Simulation summary

Compound & Space group & System & Functional & Remark & Result & observed \\
\hline
K₂BiIO₆ & Fm3̄m & - & PBE0 & - & cell volume per atom 14.6 Å³/atom & - \\
Ca2Rh3Sb & R-3m & on the lattice of Ca2Rh3As & DFT-r2SCAN & - & mean nearest-neighbor separation 2.679 Å; average Sb-site bond length (6 nearest neighbors) 2.548 Å & - \\
SrPdF6 & Fm-3m & +1% biaxial strain in the (001) plane & DFT-HSE06 & - & cell volume per atom 20.3 Å³/atom & - \\
TaAuAl & P6̄2m & - & DFT-r2SCAN & - & density 13.32 g/cm3; mean nearest-neighbor separation 2.714 Å; unit-cell edge length a 7.569 Å; cell length c 3.051 Å; average Au-site bond length (11 nearest neighbors) 2.822 Å & - \\
Mg₂Cd₅STe₆ & R3m & +1.2% biaxial strain in the (0001) plane & PET-MAD-S 1.6 (machine-learned potential) & without LO-TO splitting & ω_max(Γ) 356 cm^-1 & - \\
Ga2AlNP2 & Imm2 & - & DFT-PBEsol & - & hole effective mass (harmonic mean over directions) 0.212 m0; VRH shear modulus G 60.02 GPa; E_VRH 151.8 GPa; ν_H 0.264; estimated Vickers hardness (empirical correlation) 9.063 GPa & - \\
Li₃IrO₄ & Cmmm & - & DFT-r2SCAN & not the ground state & min. optical phonon freq. at Γ (imag. as negative) 28.67 cm^-1 & - \\
Ge₅Si & Imm2 & - & rev-vdW-DF2 & - & cell volume per atom 23.5 Å³/atom & - \\
Ta₃TiC₄ & Pmmm & - & DFT-PBEsol & - & electron-phonon coupling parameter 0.592; conduction-electron mean free path at 300 K 5.756 nm & - \\
ZrMn₂O₆ & P3̄1m & at 7.5 GPa & DFT-HSE06 & not the ground state & calculated E_gap 3.67 eV & - \\
BePbN₂ & I4̄2d & - & DFT-PBEsol & doubtful: the gap is so narrow that the bands may be inverted & hole effective mass (harmonic mean over directions) 0.128 m0 & - \\
AuSb & P63/mmc & - & DFT-HSE06 & - & N(E) within ~0.2 eV of E_F 0.342 states/eV per atom; mean carrier speed at the Fermi energy 8.716 10⁵ m/s & - \\
CdZn₄Se₄Te & R3m & at 1.5 GPa & Stillinger-Weber (force field) & - & min. optical phonon freq. at Γ (imag. as negative) 37.43 cm^-1 & - \\
CuSn & P2₁/m & - & DFT-r2SCAN & - & formation energy per atom 0.10 eV atom⁻¹ & - \\
CuAlGe2O6 & R3 & at 8 GPa & DFT-PBEsol & without LO-TO splitting & ω_max(Γ) 724 cm^-1 & - \\
La₃CuN₃ & P4/mmm & - & DFT-PBEsol & - & single-crystal elastic constant C33 289.1 GPa; single-crystal elastic constant C44 46.37 GPa; ν_H 0.281; longitudinal wave speed c_L in a polycrystal 5.392 km/s; transverse sound velocity v_t of the polycrystalline aggregate 2.974 km/s; Debye temperature derived from elastic moduli 382.0 K & - \\
ZrTiNb₂N₄ & Pmm2 & - & DFT-PBEsol & - & min. optical phonon freq. at Γ (imag. as negative) 180.9 cm^-1; electron-phonon coupling parameter 0.392; conduction-electron mean free path at 300 K 6.729 nm & - \\
monoclinic yttria & C2/m & - & DFT-HSE06 & - & shortest Y–neighbor distance in the first coordination shell 2.184 Å; longest Y bond length in the first coordination shell 2.709 Å & - \\
Ti₃Mn & Immm & at 4.5 GPa & DFT-HSE06 & - & cell volume per atom 14.7 Å³/atom & - \\
Cu2ZrP2 & P-3m1 & - & PET-OMat-S (machine-learned potential) & without LO-TO splitting & ω_max(Γ) 328 cm^-1 & - \\
TaRuNiCu & Pmmm & -2.4% biaxial strain in the (001) plane, other dimensions held & LAK & - & N(E) within ~0.2 eV of E_F 0.182 states/eV per atom; mean carrier speed at the Fermi energy 4.348 10⁵ m/s & - \\
TiPTe & Immm & on the lattice of TiPSe & DFT-r2SCAN & - & mean nearest-neighbor separation 2.501 Å; average Te-site bond length (4 nearest neighbors) 2.720 Å & - \\
Cu₂CdGeTe₄ & I4̄2m & - & DFT-PBEsol & - & formation energy per atom -0.13 eV atom⁻¹ & - \\
hexagonal lithium peroxide & - & - & DSH & - & calculated E_gap 7.13 eV & optical gap 3.0 eV (powder, 295 K, UV/Vis diffuse reflectance) \\